Computed values

In experiments on GeSe2 (P21/c), the band gap is 2.74 eV (at an unstated temperature). Within evGW0 from r2SCAN, GeSe2 in Fdd2 is found to have a minimum direct band gap (evGW0) of 3.14 eV. A neutral S vacancy in BaYbS2 in R-3m (S-rich) was studied in r2SCAN+rVV10, where its formation energy E$_f$ equals 5.4 eV.